DFT results

Within HSE, KPrSe2 (space group R-3m) (remark: 4f levels left out) is found to have a calculated bandgap of 2.64 eV. bismuth tantalum oxide (Bi₄Ta₂O₁₁) (space group P1̄) was studied in an optimally tuned hybrid with spin-orbit coupling, where its calculated bandgap equals 3.95 eV. BaGd2Si3O10 (space group P21/m) was studied in HSE, where its calculated bandgap equals 6.54 eV. Within r²SCAN+U+rVV10, pseudobrookite CoTi₂O₅ is found to have a calculated bandgap of 2.36 eV. intermetallic CaRhBi₂ (space group P4/nmm) was studied in r²SCAN+rVV10, where its calculated bandgap equals 0.00 eV. Within HSE, intermetallic PdIn₂ (space group Fm3̄m) is found to have a calculated bandgap of 0.00 eV. Within HSEsol, NaCu7In8Te16 (space group I-4) is found to have a calculated bandgap of 1.10 eV. rhodium tin boride (Rh₃SnB) (space group I4/mcm) was studied in r²SCAN, where its calculated bandgap equals 0.00 eV. Bi₃O₃S (space group R3̄) was studied in HSE06 with spin-orbit coupling, where its calculated bandgap equals 0.00 eV. Within r²SCANh, barium iron phosphide (Ba₁₅FeP₄₈) (space group P1) is found to have a calculated bandgap of 1.49 eV. rubidium indium oxide (RbInO) (space group C2/m) was studied in G0W0 with spin-orbit coupling, where its calculated bandgap equals 1.82 eV. silver tantalum oxide (Ag₂Ta₄O₁₁) (space group R3̄c) was studied in HSE, where its calculated bandgap equals 4.13 eV. Experiment gives it a band gap of 3.9 eV (powder). Within HSE, La8MgGa7O24 (space group P-1) is found to have a calculated bandgap of 0.00 eV. Within HSE, Tm₄N₃S (space group R3̄m) (remark: 4f levels left out) is found to have a calculated bandgap of 0.00 eV. Within HSE, Cu₃VSe₃S (space group R3m) is found to have a calculated bandgap of 1.73 eV. Gd(SeO₃)Cl (space group Pnma) was studied in HSE, where its calculated bandgap equals 6.01 eV. diaspore (AlO(OH)) was studied in DD-r²SCANH, where its calculated bandgap equals 9.87 eV. Within r²SCAN, Sc2Ni2Sn (space group P4/mbm) is found to have a calculated bandgap of 0.00 eV. cesium cadmium sulfide (Cs₂CdS₂) (space group Ibam) was studied in HSE, where its calculated bandgap equals 3.40 eV. P₂S₇ (space group P2₁/c) was studied in r²SCAN+rVV10, where its calculated bandgap equals 2.26 eV. Within HSE, yttrium iron tungsten oxide (Y₁₆FeW₇O₄₈) (space group P1) is found to have a calculated bandgap of 2.51 eV. Within DD-RSH-CAM with spin-orbit coupling, zinc aluminum sulfide (ZnAl₂S₄) (space group I4̄) is found to have a calculated bandgap of 5.01 eV. In experiments on ZnAl2S4 (Fd-3m), the band gap is 3.5 eV (single crystal, 300 K, optical absorption edge). Within r²SCANh, strontium magnesium zinc selenide (SrMg₃Zn₁₂Se₁₆) (space group I4̄m2) is found to have a calculated bandgap of 2.61 eV. Within G0W0 with spin-orbit coupling, ordered Sc₂Se₀.₅S₂.₅ (space group C2/m) is found to have a calculated bandgap of 1.48 eV. Nb₃Sb₂Te₅ (space group P4₂/mnm) was studied in HSE, where its calculated bandgap equals 1.27 eV. Within r²SCAN+rVV10, thallium nickel sulfide (TlNiS) (space group I4₁/a) is found to have a calculated bandgap of 0.00 eV. SrIBr (space group Pnma) was studied in HSE, where its calculated bandgap equals 5.12 eV. When SrIBr (Pnma) is measured, the optical gap is 5.7 eV (78 K). Within r²SCAN0, strontium gallium oxide (Sr₃Ga₂O₆) (space group P1) is found to have a calculated bandgap of 5.65 eV. ordered Sb₂Te₁.₅Se₁.₅ (space group Cm) was studied in HSE, where its calculated bandgap equals 0.32 eV. Experiment gives Sb2Te1.5Se1.5 (alloy) an optical gap of 0.09 eV (optical properties). Within r²SCAN, intermetallic Nb₂Cu (space group I4/mmm) is found to have a calculated bandgap of 0.00 eV. ordered Y₂TiSn₀.₇₅Si₀.₂₅O₇ (space group P2/m) was studied in r²SCANh, where its calculated bandgap equals 4.35 eV. Within r²SCAN, iron silicide (FeSi₂) (space group Fm3̄m) is found to have a calculated bandgap of 0.00 eV. In experiments on FeSi2 (β, orthorhombic, Cmce), the band gap is 0.87 eV (298 K, direct).